Computed values

MoWSe$_2$Te$_2$ (P$\bar{6}$m2), uniaxial strain ε = +2.25% along [1$\bar{1}$00]
functional: rVV10
remark: without LO-TO splitting
highest phonon wavenumber at q = 0 (without LO–TO splitting): 276 1/cm

intermetallic Be2RuPt (P4/mmm, No. 123), external pressure of 6 GPa
functional: r2SCAN+rVV10
remark: without LO-TO splitting
highest phonon wavenumber at q = 0 (without LO–TO splitting): 522 1/cm

perovskite ZrBaS$_3$ (Pnma), +3% equibiaxial strain in (100), other strain components zero
functional: DFT-r2SCAN
remark: without LO-TO splitting
highest phonon wavenumber at q = 0 (without LO–TO splitting): 355 1/cm

AlNO$_4$ (P3$_1$21)
functional: DFT-PBEsol
remark: without LO-TO splitting
highest phonon wavenumber at q = 0 (without LO–TO splitting): 1046 1/cm

ordered GeTe$_{0.25}$Se$_{0.75}$ (R3m), at 4 GPa
functional: PET-OMAD-S (machine-learned potential)
remark: without LO-TO splitting
highest phonon wavenumber at q = 0 (without LO–TO splitting): 163 1/cm

anatase (TiO$_2$), uniaxial strain ε = -2% along [110]
functional: DFT-PBE
remark: without LO-TO splitting
highest phonon wavenumber at q = 0 (without LO–TO splitting): 620 1/cm
measured: unstrained TiO2 (anatase, I41/amd): highest zone-centre phonon = 639 cm⁻¹ (powder, Raman)

MnFe2Ni9 (P4/mmm)
functional: MEAM (force field)
remark: without LO-TO splitting
highest phonon wavenumber at q = 0 (without LO–TO splitting): 308 1/cm

ordered Ta$_{0.5}$Nb$_{0.5}$P (P3m1)
functional: PET-OMat-S (machine-learned potential)
remark: without LO-TO splitting
highest phonon wavenumber at q = 0 (without LO–TO splitting): 436 1/cm